Computed values

PET-MAD-S 1.6 (machine-learned potential) predicts that the (010) surface plane of orthorhombic HfTiS4 (Cmmm) (film thickness 16.8 Å) has a surface energy of 0.27 J m⁻².
MACE-MPA-0 (machine-learned potential) predicts that tetragonal LaGe2TaO8 (I-4m2) has a Hill-averaged shear modulus GH of 63.78 GPa, a polycrystalline Young's modulus (Hill) of 170.1 GPa, a single-crystal elastic constant C11 of 280.5 GPa, a single-crystal elastic constant C12 of 59.58 GPa, a single-crystal elastic constant C13 of 127.2 GPa and a single-crystal elastic constant C33 of 395.7 GPa.
AM05 predicts that the (100) surface plane of monoclinic CoCu (C2/m) (film thickness 8.1 Å) has a near-Fermi-level density of states (DOS, window half-width ≈ 0.2 eV) of 0.958 states/eV per atom, a spin polarization near the Fermi level of -61.65 % and a maximum site-projected spin moment of 1.631 Bohr magnetons.
SevenNet-0 (machine-learned potential) predicts that tetragonal SiGe3O8 (P-4m2) has a ΔEf of -1.86 eV per atom.
DFT-PBE gives the (110) surface of ZnTe (F-43m) (12.9 Å film) an ionization potential (IP) of 5.10 eV. When it is measured, the ionisation energy is 5.76 eV ((110) face).
DFT (LDA) predicts that orthorhombic ZrTiGe2O8 (Immm) has an average volume per atom of 10.2 Å^3/atom.
DFT (r2SCAN) predicts that Fe incorporated on the Ni sublattice (site 2 of 3) in tetragonal Ni3Ag3Sn2 (P-4m2) (Fe doping level: 16.7%) has a near-Fermi-level density of states (DOS, window half-width ≈ 0.4 eV) of 0.513 states/eV per atom, a spin polarization near the Fermi level of -9.96 %, a total magnetic moment per cell of 2.789 Bohr magnetons and a maximum site-projected spin moment of 2.794 Bohr magnetons.
DFT-PBE gives the (0001) surface plane of α-quartz germanium dioxide (P3121) (film thickness 9.4 Å) (remark: doubtful: it includes the strain energy of another functional's geometry) a surface energy of 1.06 J m⁻².
DFT (r2SCAN) predicts that orthorhombic Ru2TaNbO8 (Immm) has a near-Fermi-level density of states (DOS, window half-width ≈ 0.4 eV) of 0.573 states/eV per atom.
hybrid DFT (HSE06) gives the (010) surface of SnGeSeTe (Cm) (10.4 Å film) an ionization potential (IP) of 4.76 eV.
rSCAN predicts that a sheet of Hf4Se3STe4 has an ionization potential (IP) of 4.91 eV.
DFT-PBE gives the neutral Ru vacancy in tetragonal RuNiAl3 (I4mm) (periodic cell with 25 atoms) a near-Fermi-level density of states (DOS, window half-width ≈ 0.4 eV) of 0.364 states/eV per atom.
DFT-PBE gives the (10-10) surface plane of trigonal Hf3CN2 (P-3m1) (film thickness 5.6 Å) a surface energy of 2.70 J m⁻².
DFT-PBEsol predicts that InGa3PAs2Sb (Pmm2) has a ΔEf of -0.23 eV per atom.
DFT-PBE gives the (11-20) surface plane of trigonal Cd3S2Se (P3m1) (film thickness 4.3 Å) an ionization potential (IP) of 5.91 eV.
DFT (r2SCAN) predicts that the neutral Sc vacancy in orthorhombic In2ScN3 (Cmc21) (vs. pure elements, 24 atoms/cell) (remark: doubtful: it includes the strain energy of another functional's geometry) has an energy of formation of 9.99 eV.